Calculated properties

Experiment gives unstrained LaNi5 (P6/mmm) a volume of 14.42 Å³/atom (diffraction). We ran CHGNet 0.3.0 (machine-learned potential) on CaCu5-type LaNi5 (+0.5% biaxial strain in the (0001) plane) and found that its volume is 14 Å³/atom. We ran PBE0 on half-Heusler LuNiSb (space group F-43m) (+3.6% biaxial strain in the (111) plane) and found that its calculated smallest direct gap is 1.811 eV. When CdY (space group #221) is calculated with r2SCAN, the mean Fermi velocity is 4.314 10⁵ m/s. We ran PBE on HfO8Si2Sn (space group #119) and found that its lattice constant a is 6.626 Å, its lattice constant c is 6.066 Å, its density is 6.002 g/cm³, its mean distance to the nearest neighbour is 1.731 Å, its shortest distance from Sn to its first shell of neighbours is 2.134 Å and its longest distance from Sn to its first shell of neighbours is 2.289 Å. When HfSe2Te2Zr (space group #10) (+2.4% uniaxial strain along [001], other dimensions held) is calculated with rVV10, the density of states within about 0.2 eV of the Fermi level is 0.156 states/eV per atom, the energy relative to the unstrained cell is 4.280 meV/atom and the uniaxial stress, positive in tension is 1.991 GPa. We ran PBEsol on GePd2Si (space group #26) (on the lattice of Ni2SiGe) and found that its density of states within about 0.2 eV of the Fermi level is 0.179 states/eV per atom. We ran PBE+D3(BJ) on Mo2SSe3 (space group #156) and found that its lattice constant a is 3.244 Å, its lattice constant c is 12.56 Å, its density is 6.686 g/cm³ and its mean distance to the nearest neighbour is 2.486 Å. We ran PBEsol on O4SiTi (space group #216) and found that its Poisson's ratio (Hill average) is 0.397, its longitudinal speed of sound in a polycrystal is 8.938 km/s, its transverse speed of sound in a polycrystal is 3.696 km/s and its elastic Debye temperature is 454.1 K.